Simulation summary

compound & symmetry & case & method & remark & result & observed \\
\hline
SiSn & P-6m2 & - & r²SCAN & - & volume 27.1 Å³ per atom & - \\
nitratine (NaNO3) & R-3c & at 2.5 GPa & PBEsol & - & frequency of the lowest Γ-point optical mode (negative values denote imaginary frequencies) 46.95 1/cm & - \\
ZrNbMoC2 & R3m, #160 & - & PET-OMat-S (machine-learned potential) & - & volume 13.3 Å³ per atom & - \\
rock-salt HfN & Fm-3m & +3% biaxial strain in the (001) plane, other dimensions held & PBEsol & - & frequency of the lowest Γ-point optical mode (negative values denote imaginary frequencies) 418.6 1/cm; phonon-limited basal-plane resistivity at room temperature 17.06 μΩ-cm; 300 K lattice-scattering resistivity along c 12.63 μΩ-cm; λe-ph 0.880; conduction-electron mean free path at room temperature 4.597 nm & unstrained HfN (Fm-3m): resistivity 33 μΩ cm (295 K, handbook value); unstrained HfN (cubic, Fm-3m): resistivity 33 μΩ cm (298 K) \\
NaZnGe & P4/nmm, #129 & - & PBE & - & ΔHf -0.10 eV atom⁻¹ & - \\
ordered Sn0.25Si0.75 & P-4m2, #115 & +1.5% biaxial strain in the (001) plane & SCAN & - & strain energy 4.401 meV atom⁻¹; mean in-plane normal stress in the tension-positive convention 2.073 GPa & - \\
rock-salt strontium monoselenide & - & -0.75% uniaxial strain along [001] & MS2 & doubtful & CBM effective mass 0.40 m0 & - \\
Al3N2P & P3m1 & - & r²SCAN & - & stiffness matrix element C33 344.8 GPa; stiffness matrix element C44 63.78 GPa; ħω_p,c 1.387 eV; ⟨ρλ⟩ (orientational average) 72.27 10⁻¹⁶ Ω m²; ab-plane ρ × λ 60.29 10⁻¹⁶ Ω m²; Poisson's ratio (Voigt–Reuss–Hill average) 0.273 & - \\
phi-AgIn2 & I4/mcm & +1% biaxial strain in the (001) plane & PBEsol & - & N(E) within ~0.2 eV of EF 0.404 states/eV per atom; intraband plasma frequency ωp (isotropic average) 8.076 eV; free-carrier plasma energy in the ab plane 8.142 eV; ħω_p,c 7.941 eV; ⟨ρλ⟩ (orientational average) 9.520 10⁻¹⁶ Ω m²; ab-plane ρ × λ 9.547 10⁻¹⁶ Ω m² & - \\
RhIrAl2 & P4/mmm, #123 & on the lattice of RhNiAl2 & PBE & - & N(E) within ~0.2 eV of EF 0.254 states/eV per atom; Fermi velocity averaged over the Fermi surface 4.649 10⁵ m/s & - \\
CuAu-ordered Ga2PAs & P-4m2 & +0.75% biaxial strain in the (001) plane & PET-MAD-S 1.6+D3(BJ) (machine-learned potential) & - & strain energy 0.858 meV atom⁻¹; mean in-plane normal stress in the tension-positive convention 0.857 GPa & - \\
Ti2Fe & I4/mcm, #140 & - & PBEsol & - & bulk elastic modulus 157 GPa & - \\
delta-Pd2Al3 & P-3m1 & - & r²SCAN & - & volume 15.9 Å³ per atom & - \\
Y4Se3S & Pm-3m & - & PET-OMAD-S (machine-learned potential) & - & polycrystalline shear modulus in the Voigt-Reuss-Hill approximation 30.17 GPa; E_VRH 80.78 GPa; highest Γ-point phonon frequency of the simulation cell 243.3 1/cm; formation energy referenced to the Fm-3m phases of YS and YSe 16.09 meV atom⁻¹; Poisson's ratio (Voigt–Reuss–Hill average) 0.339; vL (polycrystal) 4.611 km s⁻¹ & - \\
Cu2PdH2 & I4/mmm, #139 & - & AM05 & - & calculated band gap Eg 0.00 eV & - \\
WMo3 & P4/mmm & - & r²SCAN & - & volume 15.7 Å³ per atom & - \\
rock-salt potassium bromide & Fm-3m, #225 & - & PBE & - & calculated band gap Eg 4.33 eV & band gap 7.4 eV \\
Ca2PCl & R-3m, #166 & - & PBEsol & - & orientationally averaged effective hole mass (harmonic average) 0.692 m0; polycrystalline shear modulus in the Voigt-Reuss-Hill approximation 23.74 GPa; E_VRH 59.19 GPa; stiffness matrix element C11 81.05 GPa; stiffness matrix element C12 25.22 GPa & - \\
AuCu3-type MgPd3 & - & - & PBE & - & ΔHf -0.44 eV atom⁻¹ & - \\
TaC (tantalum(IV) carbide) & P-62m, #189 & - & PBEsol & - & N(E) within ~0.2 eV of EF 0.588 states/eV per atom; intraband plasma frequency ωp (isotropic average) 3.023 eV; free-carrier plasma energy in the ab plane 2.887 eV; ħω_p,c 3.277 eV; ⟨ρλ⟩ (orientational average) 14.47 10⁻¹⁶ Ω m²; ab-plane ρ × λ 17.18 10⁻¹⁶ Ω m² & TaC (Fm-3m): plasma energy 7.9 eV (fit to optical phase data) \\
BaSiF6 (barium fluosilicate) & R-3m, #166 & - & PET-OMAD-S (machine-learned potential) & - & bulk elastic modulus 57 GPa & - \\
ordered Mg0.5Hg0.5S & P-4m2, #115 & +2% biaxial strain in the (001) plane, other dimensions held & PBEsol & - & average nearest-neighbor distance ⟨dNN⟩ 2.507 Å; shortest S–neighbor distance in the first coordination shell 2.484 Å; longest S bond length in the first coordination shell 2.575 Å & - \\
hcp elemental magnesium & - & at 4 GPa & PBEsol & - & electron-phonon resistivity at 300 K 3.2 μΩ-cm & Mg (hcp, P63/mmc) at ambient pressure: resistivity 4.47 μΩ cm (293 K) \\
rock-salt PbTe & Fm-3m & +0.5% biaxial strain in the (001) plane & PBEsol & - & density 8.232 g/cm³; average nearest-neighbor distance ⟨dNN⟩ 3.221 Å; shortest Te–neighbor distance in the first coordination shell 3.221 Å; longest Te bond length in the first coordination shell 3.238 Å; relative change in the (001) interplanar spacing -0.038 % & unstrained PbTe (altaite, Fm-3m): density 8.16 g/cm³ (293 K) \\